With DFT (PBE), we obtain for a neutral H interstitial in zinc-blende InSb [F-43m] (32-atom cell) a largest shift of a host atom of 0.515 Å. Calculations on a (11-20) slab of GaAlPSb [No. 160] (6.3 Å thick layer) with PET-OMAD-S (machine-learned potential) yield a surface energy of 0.61 J/m². Calculations on covellite CuS with vdW-DF2 yield a density of states within about 0.4 eV of the Fermi level of 0.303 states/eV per atom. Calculations on a Vac_Se^× center (next to 2 Bi and 1 Sb) in a sheet of BiSbSe2Te (20 atoms/cell) with HSE06@PBE yield an ionization potential of 5.04 eV. With PBE+D3(BJ), we obtain for Te2Se [No. 5] a volume of 29.0 Å³ per atom. With WC, we obtain for a Sb_P center in a sheet of P (3.12% Sb doping) (remark: doubtful) an electron affinity of 4.23 eV. Calculations on Ga2AlSb3 [No. 156] with DFT (PBEsol) yield a lattice constant a of 4.317 Å and a lattice constant c of 21.35 Å. With DFT (PBE), we obtain for a (10-10) slab of delta-AuSn (15.0 Å thick layer) a work function of 3.99 eV. With PBE+D3(BJ), we obtain for a sheet of CuSe [Pmmn] (1 layer) a density of states within about 0.2 eV of the Fermi level of 0.391 states/eV per atom. Calculations on a Si_Ga center (site 2 of 3) in In2Ga3PAs4 [No. 8] (1/9 substitution) with WC yield a computed gap between filled and empty levels of 0.000 eV. With DFT (PBE), we obtain for LaSc3Co4Te4 [No. 215] a volume of 19.9 Å³ per atom. Calculations on a H_i^× center in Cs5RbCl6 [No. 164] (relative to the pure elements, supercell of 36 atoms) with PBE+D3 (remark: doubtful: it includes the strain energy of another functional's geometry) yield a defect formation energy of 2.14 eV. With HSE06@PBE, we obtain for a two-dimensional (2D) nanosheet of Ga2TeSe [No. 186] (3 layers thick) a computed smallest direct gap of 1.311 eV. In experiments on GaTe0.5Se0.5 (alloy, monoclinic, C2/m), the band gap is 1.8 eV (nanostructure, photoluminescence). With DFT (PBE), we obtain for a Zn_Al center (6-fold site) in sillimanite (Al2SiO5) (1/8 substitution) a net spin moment of the cell of 0.985 μB and a largest spin moment on one atom of 0.123 μB. With PET-OMat-S (machine-learned potential), we obtain for GeSb2SeTe3 [R3m] (remark: doubtful: it includes the strain energy of another functional's geometry) an energy of formation of -0.12 eV per atom. Calculations on chalcopyrite ZnGeAs2 [No. 122] with DFT (PBE) yield a lattice constant a of 5.763 Å and a lattice constant c of 11.33 Å. Experimentally, ZnGeAs2 (I-42d) has a = 5.672, c = 11.153 Å (chalcopyrite, 298 K). Calculations on a Pb_Sn^× center in PbSnSSe [No. 25] (32 atoms/cell) with DFT (r2SCAN) yield a mean outward shift of the defect site's first shell of neighbours of 0.026 Å and a largest shift of a host atom of 0.237 Å. With DFT (r2SCAN), we obtain for the (110) surface of orthorhombic tridymite (SiO2) [C2221] (13.2 Å film) an ionization potential of 6.59 eV. Experiment gives SiO2 (amorphous) an ionisation energy of 9.4 eV. Calculations on a Ga_Si center (site 3 of 3) in Sn2GeSi5 [No. 35] (1/20 substitution) with DFT (r2SCAN) (remark: doubtful: it includes the strain energy of another functional's geometry) yield a substitution energy of 0.03 eV. Calculations on a two-dimensional (2D) nanosheet of Ti2Sn2MoSe10 [No. 5] (1L) with r²SCAN+rVV10 yield an energy of formation of -0.66 eV per atom. With r²SCAN+D3(BJ), we obtain for a two-dimensional (2D) nanosheet of HfSSe [No. 12] (1L) a computed smallest direct gap of 1.136 eV. Calculations on a (010) slab of SnGe3Te4 [No. 8] (10.6 Å thick layer) with DFT (PBEsol) yield a surface energy of 0.39 J/m². With PET-OMAD-S (machine-learned potential), we obtain for B4AlSb3As2 [No. 44] a bulk modulus of 97 GPa. Calculations on a (111) slab of Co3Au [No. 221] (8.4 Å thick layer) with DFT (PBE) yield a largest spin moment on one atom of 1.880 μB. Calculations on a two-dimensional (2D) nanosheet of CuSnO2 [No. 99] (3 layers thick) with r²SCAN+SOC (remark: doubtful) yield a density of states within about 0.2 eV of the Fermi level of 0.247 states/eV per atom. Calculations on the (10-10) surface of PdAu [R-3m] (4.1 Å film) with DFT (PBE) yield a density of states within about 0.2 eV of the Fermi level of 1.040 states/eV per atom. With MACE-MPA-0+D3(BJ) (machine-learned potential), we obtain for a (001) slab of B1 AlN (22.2 Å thick layer) a surface energy of 1.95 J/m². Calculations on SrCaPt2Cd [No. 44] with DFT (PBEsol) yield a volume of 23.0 Å³ per atom. With rVV10, we obtain for a two-dimensional (2D) nanosheet of CdNiCl4 [No. 12] (1L) an ionization potential of 7.20 eV. Calculations on Ga3Al2InN6 [P31m] with WC yield an energy of formation of -0.94 eV per atom. With DFT (PBE), we obtain for Nb3CN2 [P6322] a volume of 11.0 Å³ per atom. Calculations on Mg3STe2 [P-3m1] with PET-OMat-S (machine-learned potential) yield a volume of 23.6 Å³ per atom.